Compound, Space group, Case, Theory, Remark, Volume [Å^3/atom], observed
rhombohedral C4Cl3CoO4Ge, R3, P = 0.5 GPa, r2SCAN+rVV10, -, 17.9, -
TaIr3, Pmmn, -, PET-OMat-S (machine-learned potential), -, 15.2, TaIr3 (Pm-3m): volume = 14.67 Å³/atom (diffraction)
HgI, I4/mmm, -, HSE06+D3, -, 37.3, volume = 35.39 Å³/atom (diffraction)
monoclinic C5H11NO2, P21/c, P = 2 GPa, r2SCAN+D3(BJ)-ATM, -, 7.3, "C5H11NO2 (P21/c) at ambient pressure: volume = 8.79 Å³/atom (100 K, diffraction)"
Co3Si, P63/mmc, -, PBEsol, -, 10.3, -
Heusler Pd2MnSb, -, -, PBEsol, -, 16.1, volume = 16.48 Å³/atom (diffraction)
tetragonal PbZr, I41/amd, -, r2SCAN, -, 23.8, -
AlTi2C MAX phase, P63/mmc, +2% [0001] uniaxial strain, HSE06, -, 13.9, -
tetragonal TiInCu2LiSe4, P-42m, -, r2SCAN, -, 25.5, -
tetragonal Ag3AsS4, I-42m, -, PBEsol, -, 21.9, Ag3AsS4 (Pmn21): volume = 22.33 Å³/atom (diffraction)
orthorhombic Cr5Ta3, Cmmm, -1.5% [010] uniaxial strain, PET-OMAD-S (machine-learned potential), -, 13.5, -
rhombohedral Ir3Ce, R-3m, -, BEEF-vdW, -, 18.3, volume = 17.65 Å³/atom (diffraction)
monoclinic AlAgTe2, Cm, -, PBEsol, doubtful: it relaxed to a cell whose proportions differ from the given one's by over 8%, 30.5, AlAgTe2 (I-42d): volume = 29.31 Å³/atom (diffraction)
YCuP2S6, P-31c, -, r2SCAN+D3(BJ), -, 21.1, -
monoclinic Zr4PSe5, C2/m, "biaxial ε∥ = +0.8%, (001) plane", HSE06, -, 23.2, -
orthorhombic Al2NiCe, Cmcm, -, r2SCAN, doubtful, 18.7, -
monoclinic CdPb4Te5, C2/m, P = 6 GPa, HSE06, -, 29.8, -
rhombohedral AlScLi2O4, R-3m, -, PBEsol, -, 11.1, -
monoclinic ordered Sn0.2Ge0.8Se, C2/m, -0.5% [100] uniaxial strain, PBEsol, -, 22.4, -
ZrCo2Sb, P63/mmc, -, AM05, -, 15.1, -
trigonal Pt2TiS2Se4, P3m1, -, vdW-DF2, -, 24.0, -
tetragonal ordered InP0.8Sb0.2, I-4m2, +1.5% [001] uniaxial strain, PBEsol, -, 27.2, -
monoclinic NbBiO4, C2/c, "biaxial ε∥ = +0.75%, (010) plane", HSE06, -, 13.2, unstrained NbBiO4 (P-1): volume = 13.55 Å³/atom (diffraction)
NdPt2SiGe, I4mm, -, r2SCAN, doubtful: the cell isn't fully relaxed, 18.4, -
hexagonal GaZnNi4N2, P-6m2, -, PET-OMat-S (machine-learned potential), -, 10.7, -
orthorhombic PbGe2Si5, Pmm2, P = 8 GPa, GFN1-xTB (tight binding), -, 22.6, -
monoclinic Zn2Ba2Ge, C2/c, -, r2SCAN, -, 29.0, -
monoclinic GaAl3Cd2Te8, C2, -, r2SCAN, -, 33.0, -
rhombohedral PdCoO3, R-3, -, MACE-MPA-0 (machine-learned potential), -, 11.0, -
Cs2HgSe2, C2/m, -, PBEsol, -, 42.2, "Cs2HgSe2 (Pbam): volume = 39.83 Å³/atom (100 K, diffraction)"
TaTiIr6, P-6m2, -, r2SCAN, -, 14.7, -
tetragonal SnSrO3, -, P = 6 GPa, rigid-ion Morse (force field), -, 12.9, SnSrO3 (Pnma) at ambient pressure: volume = 13.07 Å³/atom (diffraction)